Ga2AlAs3 (C222, #21)
functional: evGW@r2SCAN
calculated minimum vertical band gap: 1.859 eV

Rb2PbCd2Se4 (C2/m, #12), uniaxially strained by +2% along [010]
functional: hybrid DFT (HSE06)
calculated minimum vertical band gap: 2.662 eV

LuRhF6 (R-3, #148)
functional: DSH
calculated minimum vertical band gap: 8.451 eV

Ba4Hf3O10 (I4/mmm, #139)
functional: r2SCAN+D3(BJ)-ATM+SOC
calculated minimum vertical band gap: 4.185 eV

cadmium tin phosphide chalcopyrite, strained +4.5% in shear between [001] and [100]
functional: DD-RSH-CAM
calculated minimum vertical band gap: 0.973 eV
experiment: unstrained CdSnP2 (I-42d): band gap = 1.17 eV

MgCu2HfTe4 (I-42m, #121), -2% equibiaxial strain in (001)
functional: DFT-PBEsol
calculated minimum vertical band gap: 0.686 eV

CsZnTlF4 (I4mm), +3% uniaxial strain along [001], other dimensions held
functional: hybrid DFT (HSE06)
calculated minimum vertical band gap: 5.685 eV

BaYSe2F (P4/mmm, #123)
functional: DFT (LDA)
calculated minimum vertical band gap: 1.556 eV

CsNa2BiBr6 (R3, #146)
functional: hybrid DFT (HSE06)
calculated minimum vertical band gap: 4.520 eV

GaAlPSb (P-4m2, #115), P = 6 GPa
functional: MS0
calculated minimum vertical band gap: 0.814 eV

CdZn5S5Se (P3m1, #156)
functional: hybrid DFT (HSE06)
calculated minimum vertical band gap: 2.407 eV

CsCuTe (P-6m2, #187)
functional: DFT (r2SCAN)
calculated minimum vertical band gap: 1.006 eV

zinc-blende GaSb (F-43m), at 4.5 GPa
functional: r2SCAN+D3(BJ)
calculated minimum vertical band gap: 1.044 eV
experiment: GaSb (zincblende, F-43m) at ambient pressure: band gap = 0.7 eV (300 K)

HgInGaTe4 (I-4, #82)
functional: DFT-PBEsol
calculated minimum vertical band gap: 0.618 eV

LiO4Cl (I-42m, #121)
functional: hybrid DFT (HSE06)
remark: doubtful: it relaxed to a cell whose proportions differ from the given one's by over 8%
calculated minimum vertical band gap: 8.828 eV

scheelite-type zirconium germanate, +0.75% equibiaxial strain in (001)
functional: hybrid DFT (HSE06)
calculated minimum vertical band gap: 5.839 eV
total energy per atom referenced to zero strain: 1.757 meV/atom
direction-averaged in-plane stress σip (positive for tension): 3.578 GPa